Within DFT-PBE, TaMoN2 [P-3m1] is found to have a mean density of states in a window of roughly ±0.2 eV centred on E_F of 0.403 states/eV per atom and an avg. Fermi velocity v_F of 5.996 10⁵ m/s. Within RPBE, TiTaRuPt [Pmmm] is found to have a mean density of states in a window of roughly ±0.2 eV centred on E_F of 1.028 states/eV per atom and an avg. Fermi velocity v_F of 4.071 10⁵ m/s. Measurements on unstrained MnSi (P213) find an ordered moment of 0.4 μB (for Mn, roughly, in the limit of 0 K). B20 MnSi [P213] (+1% uniaxial strain along [110]) was studied in DFT-PBE, where its mean density of states in a window of roughly ±0.2 eV centred on E_F equals 0.607 states/eV per atom, its spin polarization near the Fermi level equals -55.18 %, its maximum atom-resolved spin moment equals 1.042 Bohr magnetons, its strain energy equals 1.119 meV atom⁻¹ and its σ_uniaxial (tensile > 0) equals 3.358 GPa. MgTiB4 [Pmmm] (on the lattice of MgScB4) was studied in DFT-PBEsol, where its mean density of states in a window of roughly ±0.2 eV centred on E_F equals 0.325 states/eV per atom. Pt3PdFe3 [R3] (on the lattice of Co3PdFe3) was studied in DFT-PBEsol (remark: doubtful), where its mean density of states in a window of roughly ±0.2 eV centred on E_F equals 1.127 states/eV per atom. Within DFT-PBE, hexagonal FeNiGe (+2.4% biaxial strain in the (11-20) plane) is found to have a mean density of states in a window of roughly ±0.2 eV centred on E_F of 0.758 states/eV per atom, a spin polarization near the Fermi level of -44.89 %, a maximum atom-resolved spin moment of 2.369 Bohr magnetons, a strain energy of 1.730 meV atom⁻¹ and a mean in-plane stress σ_∥ (positive = tensile) of 2.948 GPa. Cu3Se2 [Cmm2] was studied in DFT-r2SCAN, where its mean density of states in a window of roughly ±0.2 eV centred on E_F equals 0.843 states/eV per atom. Si2CGe [R3m] was studied in DFT-PBE, where its mean density of states in a window of roughly ±0.2 eV centred on E_F equals 0.217 states/eV per atom. Within DFT-PBE, MnPtAl4 [I4/mmm] is found to have a mean density of states in a window of roughly ±0.2 eV centred on E_F of 0.394 states/eV per atom. GaAlBi2 [P3m1] was studied in SCAN, where its mean density of states in a window of roughly ±0.2 eV centred on E_F equals 0.042 states/eV per atom. Within DFT-PBE, BaMg2Pb2 [P4/nmm] (remark: doubtful) is found to have a mean density of states in a window of roughly ±0.2 eV centred on E_F of 0.234 states/eV per atom. RhAuPb4 [I422] was studied in DFT-PBE, where its mean density of states in a window of roughly ±0.2 eV centred on E_F equals 0.511 states/eV per atom. La2TiRuO6 [P4/mmm] was studied in DFT-PBEsol, where its mean density of states in a window of roughly ±0.2 eV centred on E_F equals 0.266 states/eV per atom. RuPdNiSi6 [P3m1] was studied in DFT-PBEsol, where its mean density of states in a window of roughly ±0.2 eV centred on E_F equals 0.264 states/eV per atom. Within DFT-PBE, NiCu4Zn5 [P4/mmm] (+1.6% biaxial strain in the (001) plane) is found to have a mean density of states in a window of roughly ±0.2 eV centred on E_F of 0.340 states/eV per atom and a mean in-plane stress σ_∥ (positive = tensile) of 0.544 GPa. Within DFT-PBE, Ge3Sn [Fm-3m] is found to have a mean density of states in a window of roughly ±0.2 eV centred on E_F of 0.528 states/eV per atom and an avg. Fermi velocity v_F of 12.10 10⁵ m/s. Within DFT-r2SCAN, yttrium monosilicide [Pm-3m] is found to have a mean density of states in a window of roughly ±0.2 eV centred on E_F of 0.974 states/eV per atom and an avg. Fermi velocity v_F of 4.678 10⁵ m/s. Within vdW-DF, orthorhombic NiGe [Pnma] (+0.75% biaxial strain in the (001) plane) is found to have a mean density of states in a window of roughly ±0.2 eV centred on E_F of 0.320 states/eV per atom. An atomically thin sheet of WNI (on the lattice of WNBr) was studied in DFT-PBE, where its mean density of states in a window of roughly ±0.2 eV centred on E_F equals 0.436 states/eV per atom. Within DFT (LDA), WC-type MoN [P-6m2] is found to have a mean density of states in a window of roughly ±0.2 eV centred on E_F of 0.520 states/eV per atom and an avg. Fermi velocity v_F of 6.507 10⁵ m/s. Within rev-vdW-DF2, Ge2InGaTe5 [P3m1] (+2.25% biaxial strain in the (0001) plane, other dimensions held) (remark: doubtful) is found to have a mean density of states in a window of roughly ±0.2 eV centred on E_F of 0.322 states/eV per atom. Within DFT-r2SCAN, ScBi2MnO6 [R3] is found to have a mean density of states in a window of roughly ±0.2 eV centred on E_F of 0.394 states/eV per atom, a spin polarization near the Fermi level of 100 % and a maximum atom-resolved spin moment of 3.761 Bohr magnetons. Fe7Mo [P-6m2] (at 4 GPa) was studied in r2SCAN+rVV10, where its mean density of states in a window of roughly ±0.2 eV centred on E_F equals 1.077 states/eV per atom. Within DFT-PBE, AgCu2Al3 [P4/mmm] is found to have a mean density of states in a window of roughly ±0.2 eV centred on E_F of 0.341 states/eV per atom. When Co (Fm-3m) is measured, the Young's modulus is 199.7 GPa (β (fcc), 298 K) and the C11 is 225 GPa (298 K). When Co (ε, hcp, P63/mmc) is measured, the shear modulus is 77.3 GPa. Within DFT-PBE, cobalt [Fm-3m] is found to have a mean density of states in a window of roughly ±0.2 eV centred on E_F of 1.189 states/eV per atom, an avg. Fermi velocity v_F of 3.695 10⁵ m/s, a spin polarization near the Fermi level of -74.44 %, a G_H of 101.1 GPa, a Hill-averaged Young's modulus of 261.5 GPa and a C11 of 291.3 GPa. TaNbC2 [P3m1] (on the lattice of TaNbN2) was studied in revPBE, where its mean density of states in a window of roughly ±0.2 eV centred on E_F equals 0.697 states/eV per atom. Within DFT-PBEsol, an atomically thin sheet of vanadium disulfide (-1.2% biaxial strain in its plane) (remark: doubtful) is found to have a mean density of states in a window of roughly ±0.2 eV centred on E_F of 0.746 states/eV per atom, a spin polarization near the Fermi level of -2.43 % and a maximum atom-resolved spin moment of 0.106 Bohr magnetons. B2 MgLi was studied in DFT-PBE, where its mean density of states in a window of roughly ±0.2 eV centred on E_F equals 0.412 states/eV per atom and its avg. Fermi velocity v_F equals 8.972 10⁵ m/s. Within DFT-r2SCAN, CuNi3Zn4 [I4/mmm] (+1.6% biaxial strain in the (001) plane) is found to have a mean density of states in a window of roughly ±0.2 eV centred on E_F of 0.426 states/eV per atom, a strain energy of 2.306 meV atom⁻¹ and a mean in-plane stress σ_∥ (positive = tensile) of 1.206 GPa. Pb2FeN2 [I4/mmm] was studied in TPSS (remark: not the ground state), where its mean density of states in a window of roughly ±0.2 eV centred on E_F equals 0.501 states/eV per atom, its spin polarization near the Fermi level equals -4.18 % and its maximum atom-resolved spin moment equals 2.768 Bohr magnetons. MnCoAs4 [P2/m] was studied in revPBE, where its mean density of states in a window of roughly ±0.2 eV centred on E_F equals 0.362 states/eV per atom, its spin polarization near the Fermi level equals -60.15 % and its maximum atom-resolved spin moment equals 0.633 Bohr magnetons. TaCo2 [Fd-3m] was studied in DFT-PBEsol, where its mean density of states in a window of roughly ±0.2 eV centred on E_F equals 1.399 states/eV per atom, its spin polarization near the Fermi level equals -16.28 %, its G_H equals 139.4 GPa, its Hill-averaged Young's modulus equals 357.1 GPa, its C11 equals 427.6 GPa and its C12 equals 193.5 GPa.